At the PBE+D3(BJ) level, VHfTaS6 (space group P3m1) (+2% uniaxial strain along [1-100], other dimensions held) shows a net moment of 0.12 μB/atom.
At the revPBE level, an atomically thin sheet of NbWTe4 (remark: doubtful: the average over energy may be far from the value at the Fermi level itself, and can even change the other way) shows a density of states within about 0.2 eV of the Fermi level of 0.645 states/eV per atom.
At the GGA-PBE level, Ag$_2$PdO$_2$ (space group Immm) (ε$_{biax}$ = +3.6% in the (001) plane) shows a volume of 14.6 Å³/atom. Measurements on unstrained Ag2PdO2 (Immm) find a volume of 13.56 Å³/atom (diffraction).
At the GGA-PBE level, BaMnWSiO$_6$ (space group F$\bar{4}$3m) (remark: doubtful: it includes the strain energy of another functional's geometry) shows an energy of formation of -1.83 eV/atom.
According to EAM (force field), FePdNi (space group Imm2) (-1% uniaxial strain along [010]) has a volume of 12.6 Å³/atom.
At the SCAN level, copper(II) sulfide (CuS) (space group P4$_2$/mmc) (remark: doubtful: it includes the strain energy of another functional's geometry) shows an energy of formation of -0.22 eV/atom. As measured, CuS (covellite, P63/mmc) has a formation enthalpy of -53.1 kJ/mol (298.15 K).
According to GGA-PBE, Pb2TiMnO6 (space group P4/mmm) (-2% biaxial strain in the (001) plane) has a strain normal to the (001) plane of 1.806 %.
At the DFT-LDA level, Na$_2$BiAsSnS$_6$ (space group P3) shows a calculated smallest direct gap of 1.443 eV.
According to MACE-MPA-0+D3(BJ) (machine-learned potential), 3R-gallium selenide (ε$_{biax}$ = +0.75% in the (0001) plane) (remark: without LO-TO splitting) has a top optical phonon of 289 cm-1. In the lab, unstrained GaSe (γ, R3m) shows a highest zone-centre phonon of 307.4 cm⁻¹ (single crystal, 298 K, A1 mode, Raman scattering).
According to HSE06@PBE, LaYAl2O6 (space group P4/mmm) (at 2.5 GPa) has a calculated band gap of 4.87 eV.
According to GGA-PBE, calcium metaantimonate (CaSb$_2$O$_6$) (space group P$\bar{3}$1m) (fixed PbSb$_2$O$_6$ cell) has a mean distance to the nearest neighbour of 2.098 Å and a mean distance from the Ca site to its 6 nearest neighbours of 2.565 Å.
At the rSCAN level, La$_2$FeAlO$_6$ (space group P4/mmm) (at a pressure of 6 GPa) (remark: doubtful) shows a largest spin moment on one atom of 3.855 μB.
According to GGA-PBE, Pb$_3$HfTi$_2$O$_9$ (space group P4/mmm) has a mean electron mass of 0.72 m_e.
According to PW91, orthorhombic InYSb2N4 (space group Pmm2, No. 25) has a density of states within about 0.2 eV of the Fermi level of 0.157 states/eV per atom.
According to GGA-PBEsol, Zr$_3$O (space group P6$_3$22) ([11$\bar{2}$0] axis strained uniaxially by -1.5%) has a density of states within about 0.2 eV of the Fermi level of 0.705 states/eV per atom, an energy relative to the unstrained cell of 1.776 meV/atom and a uniaxial stress, positive in tension of -2.047 GPa.
According to GGA-PBE, lithium scandium tetrafluoride (LiScF$_4$) (space group R$\bar{3}$m) (at a pressure of 2.5 GPa) has a change in volume of -3.732 %.
At the PBE+U level, NaAuRe$_2$O$_8$ (space group I$\bar{4}$) (remark: doubtful) shows a hole mass (harmonic mean over directions) of 3.191 m_e.
At the SCAN level, Ti$_4$Pt$_3$NiGe$_4$ (space group R3m) shows a volume of 16.5 Å³/atom.
According to GGA-PBE, Lu$_3$Mn$_2$Si$_3$ (space group Cmcm) has a volume of 18.1 Å³/atom.
At the GGA-PBEsol level, a nanosheet of TaSTe (under an in-plane biaxial strain of +2%) shows a density of states within about 0.2 eV of the Fermi level of 0.764 states/eV per atom, an energy relative to the unstrained cell of 8.585 meV/atom and a mean in-plane stress, positive in tension of 1.902 N/m.
At the PET-MAD-S 1.6 (machine-learned potential) level, HfZr$_4$CN$_4$ (space group R3m) (ε$_{biax}$ = -1.5% in the (0001) plane) shows a volume of 12.0 Å³/atom.
At the DFT-LDA level, TaCr$_5$N$_6$ (space group C2/m) shows a density of states within about 0.4 eV of the Fermi level of 0.632 states/eV per atom.
According to PBE+U, Ba$_3$NiP$_2$O$_9$ (space group P6$_3$/mmc) has a net moment of 0.13 μB/atom.
At the SCAN level, Pb4SSe3 (space group I4/mmm) shows a mean electron mass of 0.15 m_e.
According to MACE-MPA-0 (machine-learned potential), Ti$_5$C$_2$N$_3$ (space group R$\bar{3}$m) has a volume of 9.8 Å³/atom.
At the GGA-PBEsol level, vacancy-ordered double perovskite cesium hexachlorotitanate (at a pressure of 4.5 GPa) shows a volume of 24.1 Å³/atom. In the lab, Cs2TiCl6 (Fm-3m) at ambient pressure shows a volume of 29.64 Å³/atom (diffraction).
At the SevenNet-l3i5 (machine-learned potential) level, SnGeSeTe (space group Amm2) (remark: without LO-TO splitting) shows a top optical phonon of 157 cm-1.
At the optB88-vdW level, Nb$_3$CoPd$_2$Ge$_3$ (space group Amm2) shows a calculated band gap of 0.00 eV.
At the HSE06@PBE level, Ca$_2$AlTaO$_6$ (space group I4/m) (at a pressure of 16 GPa) shows a calculated band gap of 6.18 eV.
According to PW91, Li2Zn (space group R3m) has a density of states within about 0.2 eV of the Fermi level of 0.402 states/eV per atom and a mean Fermi velocity of 8.068 10⁵ m/s.
According to RPBE, SnCSi$_6$ (space group P$\bar{4}$2m) ([001] axis strained uniaxially by +0.75%) has an energy relative to the unstrained cell of 0.321 meV/atom and a uniaxial stress, positive in tension of 0.764 GPa.
According to GGA-PBEsol, ordered Ta$_{0.5}$Nb$_{0.5}$C (space group C2/m) (R$\bar{3}$m ordered phase) has a density of states within about 0.4 eV of the Fermi level of 0.326 states/eV per atom and an energy relative to the Cm order of -1.315 meV/atom.